DFT results

PET-OMAD-S (machine-learned potential) gives ordered In0.2Ga0.4Al0.4Sb (R3m, rhombohedral) an E_form of -0.10 eV per atom.
HSE06 predicts that Mo2WSe3Te3 (Cm) (remark: doubtful: it includes the strain energy of another functional's geometry) has an E_mix (ref. MoSeTe and WSeTe, both R3m) of -2.189 meV/atom.
PBEsol predicts that the (1 1 0) surface of rocksalt PbS (10.4 Å slab) has a surface energy of 0.56 J/m^2.
PBE predicts that As2CaGa2 (R-3m, rhombohedral) has a unit-cell parameter a of 4.044 Å and a unit-cell edge length c of 25.29 Å.
SevenNet-0 (machine-learned potential) predicts that the (0 0 1) surface of O2Ti(B) (19.0 Å slab) has a surface energy of 0.36 J/m^2. As measured, TiO2 (rutile, P42/mnm) has a mean surface energy of 2.2 J/m² (anhydrous surface).
optB88-vdW predicts that the (1 1 0) surface of B2 AlPd (Pm-3m, cubic) (8.6 Å slab) has a work function of 4.69 eV.
SevenNet-0 (machine-learned potential) gives the (0 1 0) surface of orthorhombic Ni2Si (3.7 Å slab) a surface energy of 1.61 J/m^2.
HSEsol predicts that a sheet of HfSSe has an IP of 6.26 eV.
PBEsol gives C5Ge3PbSi4Sn3 (Pm, monoclinic) a V/N of 17.2 Å^3/atom.
PBE gives β-O2Sb (C2/c, monoclinic) a calculated largest gap near E_F of 2.151 eV and a calculated HOMO-LUMO gap of 2.151 eV. In the lab, O2Sb (Pna21) shows a band gap of 3.26 eV (powder, UV-vis absorption at room temperature).
r2SCAN+D3(BJ)+SOC gives a slab model of the (100) surface of Te (approx. thickness 11 Å, S instead of the outermost Te) a D(E) averaged from about 0.2 eV below to about 0.2 eV above E_F of 0.608 states/eV per atom.
PBE gives a substitutional Fe impurity at the Ga site (Fe(Ga)) in zincblende GaP (F-43m, cubic) (substitution level 1/16) (remark: doubtful) an average nearest-neighbor distance at the 4-coordinate dopant site of 2.312 Å.
PBE gives a substitutional Ga impurity at the Ge site (Ga(Ge)) (site 3 of 3) in ordered Pd2Ge0.5Si0.5 (P-6, hexagonal) (substitution level 1/6) a substitution energy of -0.29 eV.
PBE+D4 predicts that Tl6Al5GaS3Se9 (P31m) has a calculated energy gap of 0.48 eV.
PW91 predicts that BaO10Pb3S2 (Cm, monoclinic) has a hole eff. mass (directional harmonic avg.) of 2.671 m0 and an E_mix (ref. Pb2SO5 and Ba2SO5, both C2/m) of -25.76 meV/atom.
SCAN predicts that a neutral interstitial H atom (H(i)) in Mg2O12PbS3 (P63/m, hexagonal) (supercell of 36 atoms) has a calculated largest gap near E_F of 3.496 eV and a calculated HOMO-LUMO gap of 3.496 eV.